Simulation summary

Crystal	Symmetry	Case	Functional	Remark	Highest zone-center phonon [cm-1]	lab value
CaSc2Si2	P4mm	-	PET-OMAD-S (machine-learned potential)	without LO-TO splitting	382	-
BiAl3O6	R3	-	SevenNet-0 (machine-learned potential)	without LO-TO splitting	730	-
ordered Sn₀.₅Ge₀.₅	F4̄3m	at 1 GPa	GFN1-xTB (tight binding)	without LO-TO splitting	235	-
half-Heusler ScPdSb	F-43m	+0.75% biaxial strain in the (110) plane	SevenNet-l3i5+D3(BJ) (machine-learned potential)	without LO-TO splitting	219	-
MgHfSi2O7	C2	-	MACE-MPA-0 (machine-learned potential)	without LO-TO splitting	1093	-
ordered Al₀.₂₅Ga₀.₇₅P	P4̄3m	+1.2% biaxial strain in the (001) plane	DFT (PBEsol)	without LO-TO splitting	424	-
LiCuIBr	P3m1	-	PET-MAD-S 1.6 (machine-learned potential)	without LO-TO splitting	292	-
YGa2	P6/mmm	-3% uniaxial strain along [0001]	DFT (PBEsol)	without LO-TO splitting	268	-
InSe (indium(II) selenide)	-	two-dimensional structure	PBE+D4	without LO-TO splitting	225	-
MgCuSn₂H₆	Amm2	-	MACE-MPA-0 (machine-learned potential)	without LO-TO splitting	3439	-
ordered AlP₀.₅Sb₀.₅	R3m	-	MACE-MPA-0 (machine-learned potential)	without LO-TO splitting	408	-
GeSi3	R3m	+3% biaxial strain in the (0001) plane, other dimensions held	DFT (PBE)	without LO-TO splitting	456	Si0.75Ge0.25 (diamond-type random alloy, Fd-3m): highest zone-centre phonon = 502 cm⁻¹ (film, 300 K, Raman scattering)